Formula & Space group & Case & Method & Calculated band gap [eV] & measured \\
\hline
Li4RhH4 & I4/m & - & r2SCAN+rVV10 & 0.00 & - \\
Ca2RuH6 & Fm-3m & - & HSE06 & 3.91 & - \\
monoclinic thallium(III) chloride (TlCl$_3$) & C2/m & - & G0W0 with spin-orbit coupling & 4.01 & - \\
orthorhombic Sr$_2$YH$_7$ & Imm2 & - & HSE06 & 1.28 & - \\
rhombohedral bismuth chloride (BiCl$_3$) & R$\bar{3}$c & - & HSE06 & 2.97 & - \\
BiTeCl & Pnma & - & r2SCAN+rVV10 & 1.22 & BiTeCl (P63mc): band gap 0.77 eV (an absorption edge that doping may raise slightly, at 5 K, by infrared transmission, on thin flakes) \\
trigonal BaGaSiH & P$\bar{3}$m1 & - & HSE06 & 0.30 & - \\
orthorhombic Th$_2$ZrN$_3$Br$_3$ & Pmmn & - & r2SCAN+rVV10 & 0.68 & - \\
Ag2PbBr4 & Cccm & no spin & r2SCAN & 1.91 & - \\
tetragonal SrMg$_3$Si & P4/nmm & - & r2SCAN & 0.00 & - \\
tetragonal LiNiF$_2$ & I4$_1$/amd & - & r2SCAN+U & 0.80 & - \\
rhombohedral LaYAl$_2$O$_6$ & R32 & - & HSE06 & 6.18 & - \\
PbO & P4/nmm & - & HSE06 & 2.04 & band gap 1.94 eV (300 K, optical absorption) \\
tetragonal BaAgSeF & P4/nmm & - & r2SCAN+rVV10 & 1.75 & - \\
Ba2SrI6 & I4/mmm & - & r2SCAN+rVV10 & 3.66 & - \\
tetragonal ordered K$_{0.2}$Na$_{0.8}$Cl & I4/m & - & HSE06 & 6.51 & - \\